{"formula": "Ti4HfCN4", "sg": "R3m", "xc": "DFT (LDA)", "cell volume per atom [Å3/atom]": 9.7}
{"formula": "2H-carborundum", "sg": "P6_3mc", "xc": "DFT-PBE", "cell volume per atom [Å3/atom]": 10.6, "measured": "volume = 10.34 Å³/atom (diffraction)"}
{"formula": "GaAlN2", "sg": "P3m1", "xc": "PET-OMat-S (machine-learned potential)", "E_form [eV per atom]": -0.99}
{"formula": "Mg2YPO2", "sg": "I4/mmm", "xc": "DFT (LDA)", "near-Fermi-level density of states (DOS, window half-width ≈ 0.2 eV) [states/eV per atom]": 0.019}
{"formula": "WMnCo2P2", "sg": "Pmn2_1", "xc": "DFT-PBEsol", "E_form [eV per atom]": -0.61}
{"formula": "W2NbCN2", "sg": "Pm", "xc": "DFT-PBEsol", "near-Fermi-level density of states (DOS, window half-width ≈ 0.2 eV) [states/eV per atom]": 0.344}
{"formula": "IrMoO4", "case": "2D sheet", "xc": "DFT-PBEsol", "a [angstrom]": 3.003, "b lattice parameter [angstrom]": 4.742, "avg. NN distance rNN [angstrom]": 2.018, "thickness t measured between outermost atomic centres [angstrom]": 2.450}
{"formula": "germanium oxide", "sg": "C222_1", "xc": "HSEsol", "calculated direct band gap [eV]": 5.132, "measured": "GeO2 (rutile, P42/mnm): band gap = 4.6 eV"}
{"formula": "MnNi2V3O9", "sg": "Cmc2_1", "xc": "PBE+U", "net magnetization [Bohr magnetons per atom]": 0.80}
{"formula": "W4S7Te", "sg": "Cm", "xc": "PBE+D3(BJ)", "directionally averaged hole effective mass (harmonic mean) [mₑ]": 0.755}
{"formula": "BaPbTi2O6", "sg": "I4mm", "xc": "DFT-PBEsol", "calculated direct band gap [eV]": 2.029}
{"formula": "AuCuSn2", "sg": "P-6m2", "xc": "MACE-MPA-0 (machine-learned potential)", "remark": "without LO-TO splitting", "highest optical phonon frequency at Γ [cm^-1]": 203}